Ga5InTe3Se3 in Cm, uniaxial [010] strain of +2%
functional: PET-OMAD-S+D3(BJ) (machine-learned potential)
remark: without LO-TO splitting
highest phonon wavenumber at q = 0 (without LO–TO splitting): 287 1/cm

CsVTe3 in C2221
functional: r²SCAN
remark: without LO-TO splitting
highest phonon wavenumber at q = 0 (without LO–TO splitting): 302 1/cm

alpha-Ti3Au
functional: HSE
density of electronic states g(E) within roughly 0.2 eV on either side of the Fermi level: 1.074 states/eV per atom
average vF: 2.427 10⁵ m/s

Mo2Ni4Al3Ga3 in I4/mmm
functional: BEEF-vdW
formation energy per atom: -0.34 eV per atom

2H-CuScO2, at a pressure of 5 GPa
functional: HSE
calculated bandgap: 3.86 eV
experimental value: CuScO2 (phase not stated) at ambient pressure: optical gap = 3.3 eV

CdSb2 in I4122
functional: PET-OMAD-S (machine-learned potential)
incompressibility: 34 GPa

Hf2SiGe in Pmn21
functional: SCAN
remark: doubtful: it includes the strain energy of another functional's geometry
formation energy per atom: -0.75 eV per atom

AlB2-type zirconium diboride in P6/mmm, sheared by +2.25% between the [11-20] and [1-100] axes
functional: MACE-MPA-0 (machine-learned potential)
remark: without LO-TO splitting
highest phonon wavenumber at q = 0 (without LO–TO splitting): 742 1/cm

NbZrSi2 in P21/m
functional: r²SCAN
density of electronic states g(E) within roughly 0.2 eV on either side of the Fermi level: 0.441 states/eV per atom

GaIn2Sc2N5 in C2/m
functional: GGA-PBEsol
wavenumber of the lowest-lying optical phonon at the Brillouin zone centre (negative if imaginary): 112.4 1/cm
average ε∞: 9.618
direction-averaged n(0): 3.101

Al3BN2Sb2 in Cm
functional: HSE
density of electronic states g(E) within roughly 0.2 eV on either side of the Fermi level: 0.164 states/eV per atom

Zr3SSe3Te2 in P3m1
functional: HSE12s+SOC
calculated bandgap: 0.00 eV

Ni3Sn in P63/mmc, +0.8% biaxial strain in the (10-10) plane
functional: SevenNet-l3i5 (machine-learned potential)
mean atomic volume: 13.0 Å^3/atom
experimental value: unstrained Ni3Sn (P63/mmc): volume = 12.89 Å³/atom (diffraction)

niobium digermanide (NbGe2) in I4/mmm
functional: r²SCAN
elastic modulus C13: 75.98 GPa
elastic modulus C33: 336.3 GPa
elastic modulus C44: 156.7 GPa
Hill-averaged Poisson ratio: 0.177
longitudinal acoustic velocity (polycrystalline average): 6.277 km s⁻¹
polycrystalline transverse sound velocity: 3.933 km s⁻¹

germania (GeO2) in C2/m
functional: vdW-DF3-opt1
mean atomic volume: 9.9 Å^3/atom
experimental value: GeO2 (P42/mnm): volume = 9.26 Å³/atom (diffraction)

Rh2TiTa3 in P4mm
functional: r2SCAN+SOC
formation energy per atom: -0.39 eV per atom

Sr5BaO2S4 in Cm
functional: SevenNet-0 (machine-learned potential)
polycrystalline transverse sound velocity: 2.575 km s⁻¹
Debye characteristic temperature from elastic data: 291.6 K

TiMo2TaSi4 in Pmm2
functional: MS2
remark: doubtful: it includes the strain energy of another functional's geometry
formation energy per atom: -0.22 eV per atom

NaCl-type gallium(II) telluride, sheared by +6.75% between the [001] and [110] axes
functional: v2-sregTM
density of electronic states g(E) within roughly 0.2 eV on either side of the Fermi level: 0.425 states/eV per atom
average vF: 10.38 10⁵ m/s

TaCo2B2 in I4/mmm, -2.25% biaxial strain in the (110) plane
functional: LDA
calculated bandgap: 0.00 eV

InNiAu2 in I-4m2
functional: r²SCAN
formation energy per atom: -0.07 eV per atom

CdCaNaSb in F-43m
functional: GGA-PBEsol
remark: doubtful: the gap is so narrow that the bands may be inverted
directionally averaged hole effective mass (harmonic mean): 0.709 m_e

RhYLiAs in F-43m
functional: LDA
me*: 0.69 m_e

In2PdClBr3 in Amm2
functional: r²SCAN
mean atomic volume: 33.2 Å^3/atom